[HISS] trigonal C₆Ge₃NbTa₂ (No. 156): volume = 13 Å³/atom
[r2SCAN] hexagonal PdSiZr (No. 186): volume = 17 Å³/atom
[r2SCAN] Nb6PdGa (P3): volume = 17 Å³/atom
[r2SCAN] Ti2V2C3 (R3m), at 6 GPa: volume = 10 Å³/atom
[SevenNet-l3i5 (machine-learned potential)] monoclinic Cd₂Cs₂Cu₂SSe₃ (No. 8), uniaxial strain ∥ [100]: +2.25%: volume = 31 Å³/atom
[LDA] cubic AlNiSn (No. 216): volume = 16 Å³/atom
[r2SCAN] Na2LiCa6N3Se3 (C2/m), +3% biaxial strain in the (100) plane: volume = 21 Å³/atom
[rVV10] orthorhombic C₂N₂S₂Se (No. 62), +1.2% biaxial strain parallel to (001): volume = 19 Å³/atom; vs measured: unstrained C2N2S2Se (Pnma): volume 20.39 Å³/atom (diffraction)
[MACE-MPA-0 (machine-learned potential)] trigonal O₆Sn₂Ti (No. 162), P3̄1m site ordering, fraction of unlike pairs = 67%: volume = 12 Å³/atom
[HSE06] orthorhombic AgLi₂Na₂Rb₃Te₄ (No. 42): volume = 34 Å³/atom
[r2SCAN] orthorhombic CuLa₂N₃ (No. 71), -1.2% biaxial strain parallel to (100): volume = 15 Å³/atom
[r2SCAN] Sn6Si3C (I-4m2): volume = 26 Å³/atom
[r2SCAN] Ni2AuSn (F-43m): volume = 15 Å³/atom
[PET-MAD-S 1.6+D3(BJ) (machine-learned potential)] CHN (I4mm): volume = 14 Å³/atom
[PET-MAD-S 1.6 (machine-learned potential)] orthorhombic CGaV₃ (No. 63), pressure: 6 GPa: volume = 12 Å³/atom
[r2SCAN] tetragonal AgAuPt₆ (No. 123), +1.5% biaxial strain parallel to (001): volume = 16 Å³/atom
[MACE-MPA-0+D3(BJ) (machine-learned potential)] trigonal Ga₂InSe₂Te (No. 156), pressure: 1 GPa: volume = 27 Å³/atom
[LDA+U] hexagonal C₂GaSTi₄ (No. 187): volume = 13 Å³/atom
[PBEsol] Hg2Sn2STe3 (Pmmm): volume = 27 Å³/atom
[r2SCAN] rhombohedral ordered In₀.₈Ga₀.₂Sb (No. 166): volume = 27 Å³/atom
[r2SCAN] orthorhombic uranium(VI) oxide (No. 19): volume = 13 Å³/atom; vs measured: UO3 (Pm-3m): volume 17.82 Å³/atom (diffraction)
[MACE-MPA-0 (machine-learned potential)] orthorhombic Co₃Y₄Zn (No. 25), +1% biaxial strain parallel to (010): volume = 21 Å³/atom
[GFN1-xTB (tight binding)] Sn4SiGe3 (R3m), -0.75% uniaxial strain along [0001]: volume = 28 Å³/atom
[BEEF-vdW] orthorhombic RhTa₅ (No. 65): volume = 18 Å³/atom
[r²SCAN+D3(BJ)] Ta2Te3 (C2/m), -1.5% uniaxial strain along [010]: volume = 26 Å³/atom; vs measured: unstrained Ta2Te3 (C2/m): volume 25.83 Å³/atom (diffraction)
[PET-OMat-S (machine-learned potential)] IrPtCo6Si4 (Pm), +1% biaxial strain in the (001) plane: volume = 12 Å³/atom
[LDA] 1T-PtS2 (P-3m1), +2% biaxial strain in the (10-10) plane: volume = 17 Å³/atom; vs measured: unstrained PtS2 (P-3m1): volume 18.26 Å³/atom (diffraction)
[PBEsol] Hg4Se2STe (I-42m): volume = 29 Å³/atom
[r2SCAN] rutile TiO2 (P42/mnm): volume = 10 Å³/atom; vs measured: volume 10.38 Å³/atom (diffraction)
[Stillinger-Weber (force field)] monoclinic Cd₂Hg₃S₆Zn (No. 8), pressure: 2 GPa: volume = 23 Å³/atom
[OFR2] tetragonal Hg₂S₂SeZn (No. 107): volume = 20 Å³/atom
[PBEsol] rhombohedral As₃Ga₅NSb (No. 160): volume = 21 Å³/atom